First-principles data

r2SCAN run on orthorhombic TiNiRhPd in Pmmm, no. 47 finished: modulus of the nickel nuclear quadrupole coupling e²Qq/h = 6.22 MHz, highest Ni NQR frequency = 3.11 MHz, Vzz(Rh) = -7.05 ×10²¹ V/m², asymmetry parameter of the electric field gradient at Rh = 0.17, Vzz(Pd) = -5.12 ×10²¹ V/m², asymmetry parameter of the electric field gradient at Pd = 0.99
r2SCAN run on orthorhombic LaPtAu in Imm2, no. 44 finished: La 5d partial density of states at the Fermi level per eV per La atom = 0.83, La 4f partial density of states at the Fermi level per eV per La atom = 0.077, Pt 5d partial density of states at the Fermi level per eV per Pt atom = 0.16, Au 5d partial density of states at the Fermi level per eV per Au atom = 0.071
r2SCAN run on monoclinic KNiScS₃ in P2₁/m, no. 11 finished: electron band mass = 2.70 m₀
r2SCAN run on orthorhombic Sc₂Cu₂Sn in Cmmm, no. 65 finished: Sc 3d partial density of states at the Fermi level per eV per Sc atom = 1.35, Cu 3d partial density of states at the Fermi level per eV per Cu atom = 0.099, Sn 5s partial density of states at the Fermi level per eV per Sn atom = 0.031, Sn 5p partial density of states at the Fermi level per eV per Sn atom = 0.32
r2SCAN run on rhombohedral Ti₅Au₂C₃ in R-3m, no. 166 finished: shear modulus = 78.5 GPa, modulus of elasticity = 206 GPa, Poisson ratio = 0.31, crystallographic density Dx = 8.47 g/cm3, hydrostatic bulk modulus = 182 GPa, universal elastic anisotropy (AU) = 0.43
r²SCAN+rVV10 run on RbNa2SbBr6 in R3 finished: VB1–VB2 splitting = 0.67 eV
r2SCAN run on Fe4Ir in I4/m finished: bulk elastic modulus = 206 GPa
r2SCAN run on triclinic Na₃B₇O₁₂ in P-1, no. 2 finished: number of electrons in occupied 2p states per B atom = 1.1, mean energy of the filled boron 2p states measured from the valence band edge = -5.23 eV, number of electrons in occupied 2p states per O atom = 4.9, mean energy of the filled oxygen 2p states measured from the valence band edge = -3.17 eV
r2SCAN run on MgIn in Pmma finished: Re(ε) at 633 nm = -22, ε″(633 nm) = 23
r2SCAN run on orthorhombic V₅MoRh₂ in Amm2, no. 38 finished: number of electrons in occupied 3d states per V atom = 3.9, barycentre of the filled part of the V 3d band referenced to the Fermi energy = -2.01 eV, number of electrons in occupied 4d states per Mo atom = 5.5, barycentre of the filled part of the Mo 4d band referenced to the Fermi energy = -2.59 eV, number of electrons in occupied 4d states per Rh atom = 8.2, barycentre of the filled part of the Rh 4d band referenced to the Fermi energy = -3.78 eV
r2SCAN run on Sc3CoGa3Sn2 in P-62m finished: volume = 19.0 A^3/atom
r2SCAN run on tetragonal Fe₄Rh₅ in I4/mmm, no. 139 finished: unscreened free-electron (Drude) plasma energy = 4.44 eV, minimum principal-axis bare plasma energy ħω_p,min = 3.95 eV, lowest plasmon excitation energy = 23.98 eV, negative of the ratio of the real to the imaginary part of the permittivity at 633 nm = 0.19, solar absorptivity of the opaque material = 30 %, visible transmittance T_vis at a film thickness of 10 nm = 11 %
r2SCAN run on aragonite CaCO3 in Pnma finished: shear modulus = 38.7 GPa, modulus of elasticity = 99.4 GPa, Poisson ratio = 0.29, crystallographic density Dx = 2.97 g/cm3, hydrostatic bulk modulus = 75.2 GPa, universal elastic anisotropy (AU) = 0.60; vs lab value: shear modulus = 38.8 GPa (aragonite, isotropic polycrystal average), Young's modulus = 92.6 GPa (aragonite), density = 2.95 g/cm³ (aragonite, specific gravity), bulk modulus = 66.5 GPa (high-pressure X-ray diffraction); CaCO3 (calcite, R-3c): Poisson's ratio = 0.32 (isotropic polycrystal average)
r²SCAN+rVV10 run on monoclinic Co₃RhSe₈ in C2/m, no. 12 finished: density of states at the Fermi level = 0.62 per eV per atom
r2SCAN run on CaCu5Ga7 in Imm2 finished: Re(ε) at 633 nm = -15, ε″(633 nm) = 33
r2SCAN run on C36 Laves phase HfZn₂ finished: shear modulus = 75.7 GPa, modulus of elasticity = 188 GPa, Poisson ratio = 0.24, crystallographic density Dx = 10.6 g/cm3, hydrostatic bulk modulus = 122 GPa, universal elastic anisotropy (AU) = 0.00
r²SCAN+rVV10 run on tetragonal UCl₄F in I4/m, no. 87 finished: calculated E_gap = 1.63 eV
r2SCAN run on Pt2Cu5B in Pbam finished: resistivity–mean free path product along the worst axis = 12.7 ×10⁻¹⁶ Ω m²
r2SCAN run on monoclinic YPt₈P₂ in C2/m, no. 12 finished: color coordinate L* = 80, CIE 1976 a* coordinate = 0.00, CIELAB b* (+ yellow, − blue) = 3, metric chroma C*ab = 3
HSE06 run on monoclinic Ba₂AgCo₃F₁₂ in C2/m, no. 12 finished: maximum absolute local magnetic moment on Co (atomic-sphere integration) = 3.13 Bohr magnetons, maximum absolute local magnetic moment on F (atomic-sphere integration) = 0.15 Bohr magnetons
r2SCAN run on MoNi5Cu2 in I4/mmm finished: mean atoms-in-molecules (AIM) charge on Mo = 0.80 e, mean atoms-in-molecules (AIM) charge on Ni = -0.16 e, mean atoms-in-molecules (AIM) charge on Cu = 0.01 e
r2SCAN run on rhombohedral Fr₃Ru₂O₈ in R-3m, no. 166 finished: calculated E_gap = 0.00 eV
r2SCAN run on tetragonal Sr₂Rh₄ZnSb₃ in P-4m2, no. 115 finished: mean atoms-in-molecules (AIM) charge on Sr = 1.41 e, mean atoms-in-molecules (AIM) charge on Rh = -0.78 e, mean atoms-in-molecules (AIM) charge on Zn = 0.27 e, mean atoms-in-molecules (AIM) charge on Sb = 0.01 e
r²SCAN shifted to the HSE06 gap run on rhombohedral CuAuF₆ in R-3, no. 148 finished: long-wavelength limit of the optical refractive index n∞ = 3.20, high-frequency dielectric constant = 10.2, real refractive index (589 nm) = 1.76, long-wavelength birefringence = 0.159, birefringence at a wavelength of 589 nm = 0.247, absorption threshold for vertical transitions at α = 1 μm⁻¹ = 1.48 eV